Simulation summary

With GGA-PBEsol, we obtain for cubic ErPdBi (F-43m) a net spin moment of 0.9 Bohr magnetons per atom. Calculations on Li3RhO4 (Cmmm) with r²SCAN (remark: not the ground state) yield a lowest ω$_{opt}$(Γ) (< 0 if imaginary) of 128.3 cm⁻¹. With rev-vdW-DF2, we obtain for tetragonal RuWCN (I4$_1$md) an electronic density of states near the Fermi level (within about 0.2 eV) of 0.611 states/eV per atom. Calculations on trigonal In$_3$N$_2$P (P31m) with r²SCAN yield a lowest ω$_{opt}$(Γ) (< 0 if imaginary) of 69.11 cm⁻¹. With r2SCAN+rVV10, we obtain for orthorhombic NiAg$_3$ (Pmmm) (remark: doubtful: it includes the strain energy of another functional's geometry) an enthalpy of formation of 0.2 eV/atom. Calculations on orthorhombic LaYPt$_2$ (Amm2) (biaxial ε$_∥$ = +0.8%, (001) plane) with MACE-MPA-0 (machine-learned potential) yield a lowest ω$_{opt}$(Γ) (< 0 if imaginary) of 62.11 cm⁻¹. With MACE-MPA-0+D3(BJ) (machine-learned potential), we obtain for AlSeCl7 (P1) (at 2 GPa) (remark: without LO-TO splitting) an ω$_{max}$(Γ) of 509 cm⁻¹. Calculations on monoclinic Y$_2$AgAuS$_4$ (Pm) with GGA-PBEsol yield an enthalpy of formation of -1.3 eV/atom. With HSE12s, we obtain for tetragonal MgGa$_2$SnN$_4$ (I-42m) a computed E$_g$ of 2.7 eV. With GGA-PBEsol, we obtain for tetragonal TiMoRu$_3$Co$_3$ (P-4m2) an electronic density of states near the Fermi level (within about 0.2 eV) of 1.045 states/eV per atom, a G$_H$ of 134.8 GPa, a Young's modulus E in the Hill approximation of 347.9 GPa, an elastic constant C$_{11}$ of 392.2 GPa, an elastic constant C$_{12}$ of 222.9 GPa and an elastic constant C$_{13}$ of 220.8 GPa. With r²SCAN, we obtain for rhombohedral La$_3$FeBi (R3m) a mean atomic volume of 29 Å3/atom. With HSE, we obtain for tetragonal Cu$_3$BiSe$_4$ (I-42m) an enthalpy of formation of -0.2 eV/atom. Calculations on TaPd2Ni (P4/mmm) (-2.4% biaxial strain in the (001) plane) with EAM (force field) (remark: doubtful: it relaxed to a cell whose proportions differ from the given one's by over 8%; without LO-TO splitting) yield an ω$_{max}$(Γ) of 254 cm⁻¹. With GGA-PBEsol, we obtain for TiCuB (Cmcm) an electronic density of states near the Fermi level (within about 0.2 eV) of 0.348 states/eV per atom. Calculations on orthorhombic TiNbMo (Imma) with SevenNet-0 (machine-learned potential) yield a mean atomic volume of 18 Å3/atom. With GGA-PBEsol, we obtain for L12 NbIr$_3$ (uniaxial [110] strain of +1%) a mean atomic volume of 15 Å3/atom. When unstrained NbIr3 (Pm-3m) is measured, the volume is 14.75 Å³/atom (diffraction).